Simulation summary

Crystal & Space group & System & Theory & Remark & Result & expt. \\
\hline
Nb$_5$Se$_4$ & I4/m & shear strain of +1.5% between the [001] and [100] directions & DFT-HSE06 & - & calculated E$_g$ 0.00 eV & unstrained Nb5Se4 (I4/m): band gap = 0 eV (a metal, no gap) \\
Ag2ReF6 & P-3m1 & - & DFT-PBEsol & - & ΔH$_f$ -1.45 eV/atom & - \\
PdIr$_5$ & P4/mmm & - & DFT-HSE06 & - & ΔH$_f$ 0.07 eV/atom & - \\
Al$_2$CrNb$_3$C$_2$ & P3m1 & - & DFT-r2SCAN & - & bulk modulus K 186 GPa & - \\
Ag$_6$CaSb$_2$ & P4/mmm & - & DFT-PBEsol & - & N(E) within ~0.2 eV of E$_F$ 0.328 states/eV per atom; c$_{12}$ 47.93 GPa; c$_{13}$ 68.20 GPa; c$_{44}$ 19.86 GPa & - \\
Pt$_6$Hf$_2$B & Fm$\bar{3}$m & same cell size and shape as Ti$_2$Pt$_6$B & TPSS & - & calculated E$_g$ 0.00 eV & - \\
Ca$_4$GeTeSe$_4$ & I4/m & - & DFT-r2SCAN & - & ΔH$_f$ -1.78 eV/atom & - \\
U$_2$N$_2$Te & I4/mmm & - & DFT-HSE06 & - & net spin moment 0.80 μB per atom & - \\
Ir$_3$Pd$_3$PtFe & Pmm2 & uud state & DFT-PBEsol & - & N(E) within ~0.4 eV of E$_F$ 1.146 states/eV per atom; DOS spin polarization near E$_F$ 1.50 %; maximum local spin moment 2.854 Bohr magnetons; energy relative to the FM-initialized state -34.64 meV per Fe atom & - \\
BiScS$_3$ & P$\bar{1}$ & P$\bar{1}$ chemical order, 75% hetero-pairs & DFT-HSE06 & doubtful: it includes the strain energy of another functional's geometry & energy relative to the P21/m ordering 53.78 meV/atom & - \\
HfZrTi2Ge8 & Pmm2 & - & vdW-DF3-opt2 & - & N(E) within ~0.4 eV of E$_F$ 0.357 states/eV per atom & - \\
RhSn2 & Fddd & - & DFT-r2SCAN & - & volume 20.1 Å³ per atom & RhSn2 (I4/mcm): volume = 19.25 Å³/atom (diffraction) \\
C$_{24}$H$_{15}$F$_6$O$_8$PSe$_8$ & P$\bar{1}$ & - & rVV10 & without LO-TO splitting & highest phonon wavenumber at q = 0 (without LO–TO splitting) 3451 cm^-1 & - \\
LiRu$_3$Y$_2$ & R$\bar{3}$m & - & PET-OMat-S (machine-learned potential) & - & ΔH$_f$ -0.19 eV/atom & - \\
Ni$_3$Pt$_2$V$_3$Mn$_2$ & P4/mmm & - & DFT-PBEsol & - & v$_t$ (polycrystal) 2.918 km/s; θ$_D$ from elastic constants 417.9 K & - \\
CoMo$_5$Ti$_2$ & Pmmm & - & DFT-PBEsol & - & N(E) within ~0.2 eV of E$_F$ 0.784 states/eV per atom; DOS spin polarization near E$_F$ 10.60 %; maximum local spin moment 0.852 Bohr magnetons & - \\
PdIr$_3$ & Pmmn & - & DFT-r2SCAN & - & volume 14.4 Å³ per atom & - \\
Pt$_4$Nb$_3$ & I4/mmm & - & DFT-PBEsol & - & volume 16.2 Å³ per atom & - \\
Mo8Pd & I4/mmm & - & DFT-r2SCAN & - & c$_{33}$ 422.5 GPa; c$_{44}$ 75.65 GPa; ν$_H$ 0.355; polycrystalline longitudinal elastic wave velocity v$_l$ 5.922 km/s; v$_t$ (polycrystal) 2.811 km/s; θ$_D$ from elastic constants 376.4 K & - \\
MnP$_2$Se$_2$ & P$\bar{3}$m1 & - & rev-vdW-DF2 & - & calculated E$_g$ 0.00 eV & - \\
Na4SrCSe & P-6m2 & - & DFT-r2SCAN & - & ΔH$_f$ -0.04 eV/atom & - \\
Pb$_4$Ti$_7$ & R$\bar{3}$m & same cell size and shape as Ti$_7$Sn$_4$ & EV93 & - & N(E) within ~0.4 eV of E$_F$ 0.966 states/eV per atom & - \\
Ga$_2$Ti & Cmmm & - & vdW-DF3-opt1 & - & calculated E$_g$ 0.00 eV & - \\
N (nitrogen) & P6$_3$/mmc & - & DFT (LDA) & doubtful & hole eff. mass (directional harmonic avg.) 2.728 m0 & - \\